Calculated properties

When the Al$_{2}$GaAs$_{3}$ (100) surface (#119) (film thickness 4.0 Å) is calculated with HSE06 hybrid DFT, the calculated smallest direct gap is 2.575 eV. We ran vdW-DF on a sheet of SiGe3H (with F for the outermost H) and found that its calculated smallest direct gap is 0.361 eV. When WS$_{3}$ (#130) is calculated with DFT-LDA, the calculated smallest direct gap is 0.914 eV. We ran DFT-LDA on a 2D sheet of InOBr (#59) (2-layer stack) and found that its calculated smallest direct gap is 2.086 eV. When ferroelectric orthorhombic ZrO$_{2}$ is calculated with PBE0@PBE, the calculated smallest direct gap is 6.750 eV. In experiments on ZrO2 (monoclinic, P21/c), the smallest direct gap is 5.3 eV (electron energy loss spectroscopy). When the InGa$_{2}$As$_{3}$ (100) surface (#119) (film thickness 6.2 Å) is calculated with rVV10, the calculated smallest direct gap is 0.618 eV. When the (110) surface of HgTe (F-43m) (11.5 Å film) is calculated with HSE06 hybrid DFT, the calculated smallest direct gap is 1.007 eV. Experiment gives bulk HgTe (F-43m) a band gap of 0.0 eV (300 K). When the NaLaO$_{2}$ (11-20) surface (#166) (film thickness 7.2 Å) is calculated with HSE06@PBE, the calculated smallest direct gap is 3.857 eV. We ran GGA-PBE on the ZrNF (110) surface (#216) (film thickness 3.6 Å) and found that its calculated smallest direct gap is 3.620 eV. When the BiSi$_{2}$TaO$_{8}$ (100) surface (#119) (film thickness 3.4 Å) is calculated with GGA-PBE, the calculated smallest direct gap is 1.750 eV. We ran HSE06@PBE on a 2D sheet of Ga$_{2}$TeSe (#156) (2-layer stack) and found that its calculated smallest direct gap is 1.680 eV. In experiments on GaTe0.5Se0.5 (alloy, monoclinic, C2/m), the band gap is 1.8 eV (nanostructure, photoluminescence). When the (001) surface of BaSeS3 (P21/m) (13.6 Å film) is calculated with PBE0@PBE, the calculated smallest direct gap is 2.719 eV. We ran GGA-PBE on GeSiO$_{4}$ (#4) and found that its calculated smallest direct gap is 3.855 eV. We ran HSE06 hybrid DFT on In$_{2}$AlPAs$_{2}$ (#8) (remark: doubtful: the result may owe much to the strain of another method's geometry) and found that its calculated smallest direct gap is 1.750 eV. We ran HSE06@PBE on AlTaO$_{4}$ (#109) and found that its calculated smallest direct gap is 4.576 eV. We ran GGA-PBEsol on the rutile TiO$_{2}$ (100) surface (film thickness 11.5 Å) and found that its calculated smallest direct gap is 2.094 eV. As measured, bulk TiO2 (rutile, P42/mnm) has a smallest direct gap of 3.2 eV. We ran r2SCAN0 on the ZrTiO$_{4}$ (100) surface (#51) (film thickness 9.7 Å) and found that its calculated smallest direct gap is 5.328 eV. When bulk ZrTiO4 (alloy, Pbcn) is measured, the band gap is 3.65 eV (diffuse reflectance at room temperature). We ran r2SCAN meta-GGA on ScIn$_{2}$N$_{3}$ (#36) and found that its calculated smallest direct gap is 2.027 eV. When a 2D sheet of α-HfNCl (1-layer-thick film) is calculated with r2SCAN+rVV10, the calculated smallest direct gap is 2.593 eV. Measurements on bulk HfNCl (R-3m) find a smallest direct gap of 4.0 eV (powder, optical spectroscopy). We ran RPBE on the Ga$_{4}$PAsSb$_{2}$ (010) surface (#8) (film thickness 4.1 Å) and found that its calculated smallest direct gap is 1.707 eV. We ran PBE0@PBE on the perovskite NaMgF$_{3}$ (100) surface (#62) (film thickness 11.0 Å) and found that its calculated smallest direct gap is 8.882 eV. When Cs$_{2}$NaScF$_{6}$ (#225) is calculated with HSE06 hybrid DFT, the calculated smallest direct gap is 9.615 eV. When thenardite (Na2SO4) (Fddd) is calculated with HSE06@PBE, the calculated smallest direct gap is 7.011 eV. We ran GGA-PBEsol on the monazite-type PbCrO$_{4}$ (001) surface (film thickness 3.5 Å) (remark: doubtful) and found that its calculated smallest direct gap is 2.493 eV. In the lab, bulk PbCrO4 (monazite, monoclinic P21/n, P21/c) shows a band gap of 2.3 eV (optical absorption).